Computed values

[r2SCAN] trigonal Na2CdSTe in P3m1, No. 156, N_S center, 25% N-doped: a-axis lattice constant = 4.536 Å, c-axis length = 7.183 Å, average distance from the impurity site to the 7 nearest atoms = 2.737 Å, ΔV/V (per-atom volumes) = -2.499 %
[HSE06] Zn15CdS10Te6 in P3m1, middle pair: a-axis lattice constant = 8.106 Å, c-axis length = 26.49 Å, d_min(Cd–Cd) = 5.597 Å
[r2SCAN] stannite Cu2CdSiTe4 in I-42m, No. 121, Ge_Te center, substituted fraction x = 1/16: a-axis lattice constant = 6.109 Å, c-axis length = 11.84 Å, average distance from the impurity site to the 4 nearest atoms = 2.447 Å, ΔV/V (per-atom volumes) = -1.348 %
[r2SCAN] tetragonal PbTe3 in P4/nmm, No. 129, Al_Pb center, substituted fraction x = 1/8: a-axis lattice constant = 4.430 Å, c-axis length = 13.60 Å, average distance from the impurity site to the 6 nearest atoms = 2.907 Å, ΔV/V (per-atom volumes) = -1.009 %
[PBEsol] tetragonal UAsS in P4/nmm, No. 129: a-axis lattice constant = 3.800 Å, c-axis length = 7.932 Å; vs measured: a = 3.884, c = 8.176 Å (X-ray powder diffraction)
[PBEsol] triclinic Zn7Ga3 in P-1, No. 2: a-axis lattice constant = 3.821 Å, length of lattice vector b = 5.115 Å, c-axis length = 8.106 Å, D_calc = 7.274 g/cc, mean nearest-neighbor separation = 2.554 Å, closest atom–atom distance = 2.549 Å
[r2SCAN] monoclinic SnSi2Ge3 in P21, No. 4, Bi_Sn center, substituted fraction x = 1/4: a-axis lattice constant = 5.795 Å, length of lattice vector b = 5.779 Å, c-axis length = 8.990 Å, average distance from the impurity site to the 4 nearest atoms = 2.741 Å, ΔV/V (per-atom volumes) = 1.244 %
[PBEsol] rock-salt NbC in Fm-3m: a-axis lattice constant = 4.443 Å, D_calc = 7.944 g/cc, mean nearest-neighbor separation = 2.222 Å, mean separation ⟨d⟩ between niobium and its 6 closest neighbors = 2.222 Å; vs measured: a = 4.47 Å (fcc, 298 K), density = 7.85 g/cm³ (NaCl type, X-ray density)